## BaNCSCl (P21/m, no. 11)
DFT (PBEsol) results
a: 5.819 Å
lattice parameter b: 4.586 Å
length of lattice vector c: 8.585 Å
theoretical density: 3.389 g/cm3
average nearest-neighbor distance ⟨d_NN⟩: 1.992 Å
∠(a, c) of the conventional cell: 99.01 °
expt.: a = 5.886, b = 4.658, c = 8.644 Å (single crystal, single-crystal X-ray diffraction, on the paper's own axes)

## ordered Ge1.5Si1.5N4 (Imm2, no. 44), antimony-on-silicon substitution (6-fold site), 1 in 6
DFT (PBE) results
a: 5.804 Å
lattice parameter b: 5.777 Å
length of lattice vector c: 8.191 Å
⟨d_NN⟩ (dopant site, 6-fold coordination): 2.102 Å
ΔV_atom/V_atom: 5.317 %